[WC] Ta2CuPdAl2 in C2/m: mean density of states in a window of roughly ±0.2 eV centred on E_F = 0.682 states/eV per atom
[DFT (PBEsol)] triclinic Al2CdSeTe3 in P1, +1.5% [010] uniaxial strain: average volume per atom = 30.3 A^3/atom
[DFT (PBEsol)] Cs2HgPo2 in C2/m, +1.5% uniaxial strain along [001]: strain energy E_s = 0.372 meV per atom, longitudinal stress in uniaxial tension (+) or compression (−) = 0.152 GPa
[hybrid DFT (HSE06)] tetragonal Cd3SnTe4 in I-42m (remark: doubtful: it includes the strain energy of another functional's geometry): heat of formation = -0.41 eV atom⁻¹
[DFT (PBEsol)] rhombohedral Pb4SSeTe2 in R-3m (remark: doubtful): hole conductivity effective mass (directional harmonic mean) = 0.105 m_e
[vdW-DF3-opt2] trigonal AgPd in P3m1: average volume per atom = 16.0 A^3/atom
[DFT (PBEsol)] tetragonal CuInSiTe4 in I-4: lowest optical phonon frequency at Γ (imaginary shown as negative) = 51.77 cm⁻¹
[PET-MAD-S 1.6 (machine-learned potential)] trigonal CaO6PbW in P312: bulk modulus B = 99 GPa
[DFT (PBEsol)] Pd2PtSn in P4/mmm: Debye temperature (elastic) = 302.6 K
[DFT (r2SCAN)] orthorhombic Mo2NbSi8W in Pmmm: mean density of states in a window of roughly ±0.4 eV centred on E_F = 0.212 states/eV per atom
[PET-MAD-S 1.6 (machine-learned potential)] tetragonal As2Cd2CsRb in P4mm (remark: without LO-TO splitting): highest-frequency Γ mode without LO–TO splitting = 166 cm⁻¹
[PET-OMat-S (machine-learned potential)] tetragonal AuGeIn2Sr in I4mm, -0.5% [110] uniaxial strain: average volume per atom = 25.3 A^3/atom
[TASK] trigonal Al2Ga2PSb3 in P3m1: hole conductivity effective mass (directional harmonic mean) = 0.200 m_e
[rev-vdW-DF2] SrCaNI in P-3m1: heat of formation = -1.39 eV atom⁻¹
[optB88-vdW] rhombohedral N3TaW2 in R32: average volume per atom = 10.5 A^3/atom
[MS-PBEl] orthorhombic Au3Zn in Cmmm, lattice parameters set to Au3Ag values (remark: doubtful): average v_F = 10.50 10⁵ m/s
[hybrid DFT (HSE06)] Sr2CuO3 in Immm, +2% biaxial strain in the (010) plane, other dimensions held: calculated band gap E_g = 0.00 eV [lab value: unstrained Sr2CuO3 (Immm): optical gap 1.5 eV (roughly, the absorption edge, at an unstated temperature)]
[DFT (PBEsol)] tetragonal As2AuIn3Te2 in P-4m2 (remark: without LO-TO splitting): highest-frequency Γ mode without LO–TO splitting = 205 cm⁻¹
[DFT (PBEsol)] tetragonal Cu2RuTa in I4/mmm: heat of formation = -0.10 eV atom⁻¹
[DFT (r2SCAN)] Rb2S in Fm-3m, on the lattice of K2S: avg. NN distance r_NN = 3.208 Å, mean distance between the rubidium site and the 4 closest atoms = 3.208 Å
[DFT (PBEsol)] orthorhombic AuRbS in Cmcm, lattice parameters set to KAuS values: avg. NN distance r_NN = 2.602 Å, mean distance between the rubidium site and the 13 closest atoms = 3.506 Å
[MACE-MPA-0 (machine-learned potential)] tetragonal NbSbTi2 in P4/mmm: average volume per atom = 18.3 A^3/atom
[hybrid DFT (HSE06)] tetragonal Ir5Pt3 in P4/mmm, under 2.5 GPa pressure (remark: without LO-TO splitting): highest-frequency Γ mode without LO–TO splitting = 208 cm⁻¹
[DFT (PBEsol)] WTi3Si3Ge in Pm: resistivity ρ at 300 K = 23.7 uOhm cm
[DFT (r2SCAN)] Pb4Se3S in Cm, on the lattice of Sn4Se3S (remark: without LO-TO splitting): highest-frequency Γ mode without LO–TO splitting = 277 cm⁻¹
[r2SCAN+rVV10] Pb2GeSiTe8 in C2/m: average volume per atom = 34.0 A^3/atom
[DFT (r2SCAN)] MoPt2-type Ni2V: e-ph coupling constant = 0.385, electron MFP at 300 K = 5.675 nm
[DFT (r2SCAN)] trigonal Cd2S3Se3Zn4 in P3m1 (remark: without LO-TO splitting): highest-frequency Γ mode without LO–TO splitting = 325 cm⁻¹
[HSEsol+SOC] AlGeSi6 in R3, on the lattice of SnGeSi6: mean density of states in a window of roughly ±0.2 eV centred on E_F = 0.203 states/eV per atom
[DFT (PBEsol)] orthorhombic Al3GaNP3 in Amm2: average volume per atom = 17.7 A^3/atom
[PET-MAD-S 1.6 (machine-learned potential)] trigonal Bi2Mg2Zn in P3m1: bulk modulus B = 45 GPa
[sX-LDA] bismuthinite (Bi2S3) in Pnma, +1.5% biaxial strain in the (100) plane: calculated band gap E_g = 1.68 eV [lab value: unstrained Bi2S3 (Pnma): band gap 1.3 eV (direct)]